1. Hf₈C₅ (R3̄m, rhombohedral), +2% biaxial strain in the (0001) plane: rev-vdW-DF2 density of states within about 0.4 eV of the Fermi energy 0.390 states/eV per atom
2. Ga₃AlN₃As (Amm2, orthorhombic): MACE-MPA-0 (machine-learned potential) atomic volume 14.2 Å^3/atom
3. Pt₃PdGe₂Si₂ (Pm, monoclinic), -0.75% biaxial strain in the (010) plane: DFT (PBE) density of states within about 0.2 eV of the Fermi energy 0.262 states/eV per atom
4. SiSn (F-43m): r2SCAN meta-GGA arithmetic mean of the Voigt and Reuss shear moduli 41.97 GPa, polycrystalline Young's modulus (Hill) 103.1 GPa, relative energy vs. the R3̄m polymorph -104.9 meV/atom, Voigt-Reuss-Hill Poisson ratio ν_VRH 0.229, Vickers hardness HV from an empirical formula 6.338 GPa
5. PbCaFeBiO6 (F-43m): MACE-MPA-0 (machine-learned potential) atomic volume 13.8 Å^3/atom
6. Cd4S3Se (Pmm2): Stillinger-Weber (force field) wavenumber of the lowest-lying optical phonon at the Brillouin zone centre (negative if imaginary) 86.25 1/cm
7. rock-salt ZnO (Fm-3m): HSEsol calculated VBM–CBM gap 2.61 eV; vs experiment: ZnO (P63mc): band gap = 3.2 eV (300 K)
8. Te-I: PET-OMat-S+D3(BJ) (machine-learned potential) atomic volume 32.7 Å^3/atom; vs experiment: volume = 33.99 Å³/atom (diffraction)
9. 1T-PdTe₂, at 8 GPa: PW91 density of states within about 0.2 eV of the Fermi energy 0.454 states/eV per atom, avg. Fermi velocity vF 7.166 10⁵ m/s
10. Sr₃VMnO₈ (R3m, rhombohedral), +1% biaxial strain in the (0001) plane: DFT (PBEsol) net magnetization 0.15 Bohr magnetons per atom
11. PtNi2 (Cmcm): r2SCAN meta-GGA density of states within about 0.4 eV of the Fermi energy 1.072 states/eV per atom, spin polarization near EF -68.37 %, largest atomic spin magnetic moment 0.823 μB
12. LaLuY₂O₆ (P3m1, trigonal), -0.75% biaxial strain in the (0001) plane: HSE06@PBE calculated minimum direct band gap 6.254 eV
13. TiSiC₂ (P3m1, trigonal), -1.6% uniaxial strain along [11-20]: DFT (PBEsol) energy difference ΔE with respect to the unstrained lattice 2.923 meV/atom, tension-positive uniaxial stress -4.736 GPa
14. In₄BAl₃N₈ (Cm, monoclinic): DFT-LDA calculated VBM–CBM gap 0.76 eV
15. PtReSe4 (P3m1): rev-vdW-DF2 enthalpy of formation -0.13 eV/atom
16. GaAlAs₂ (P3m1, trigonal): DFT (PBE) elastic stiffness c33 137.3 GPa, elastic stiffness c44 31.61 GPa, Voigt-Reuss-Hill Poisson ratio ν_VRH 0.247, Vickers hardness HV from an empirical formula 5.840 GPa, longitudinal sound speed in the polycrystalline material 5.177 km s⁻¹, speed of sound (shear waves, polycrystal) 3.002 km s⁻¹
17. Mo₂SeTe₃ (Imm2, orthorhombic), +2% biaxial strain in the (010) plane: r2SCAN+rVV10 calculated VBM–CBM gap 0.55 eV
18. Li₃Ag (Fm3̄m, cubic), +2.4% biaxial strain in the (001) plane, other dimensions held: DFT (PBEsol) wavenumber of the lowest-lying optical phonon at the Brillouin zone centre (negative if imaginary) 156.5 1/cm
19. Pt₃Pb₂TeS (R3m, rhombohedral): DFT (PBEsol) (remark: doubtful) density of states within about 0.2 eV of the Fermi energy 0.287 states/eV per atom
20. ZrTiInN (P6̄m2, hexagonal), -2.25% biaxial strain in the (0001) plane, other dimensions held: DFT (PBE) mean nearest-neighbour distance 2.366 angstrom, minimum first-shell distance around N 2.085 angstrom, longest N–X distance (X = first-shell neighbor) 2.256 angstrom
21. Ti₂GeSi₃ (C2, monoclinic): DFT (PBEsol) minimum first-shell distance around Ti 2.552 angstrom, longest Ti–X distance (X = first-shell neighbor) 2.799 angstrom
22. InAl₅N₆ (P3m1, trigonal): DFT-LDA (remark: doubtful: it includes the strain energy of another functional's geometry) enthalpy of formation -1.38 eV/atom
23. ZrRuSiN (R3m, rhombohedral): DFT-LDA density of states within about 0.2 eV of the Fermi energy 0.797 states/eV per atom, avg. Fermi velocity vF 2.217 10⁵ m/s
24. PtNiGeSi (Pm, monoclinic), at 10 GPa: SCAN density of states within about 0.2 eV of the Fermi energy 0.296 states/eV per atom